Simulation summary

| compound | space group | functional | remark | atomic volume [A^3/atom] | lab value |
|---|---|---|---|---|---|
| GaSrBa2O | P4/mmm | DFT (r2SCAN) | - | 30.4 | - |
| Mg2PtGd5La | Amm2 | PET-OMat-S (machine-learned potential) | - | 29.9 | - |
| sigma-Ni2P2O7 | - | CHGNet 0.3.0 (machine-learned potential) | not the ground state | 10.7 | volume 10.71 Å³/atom (diffraction) |
| Ba4SiGeO8 | Pm | DFT (LDA) | - | 16.5 | - |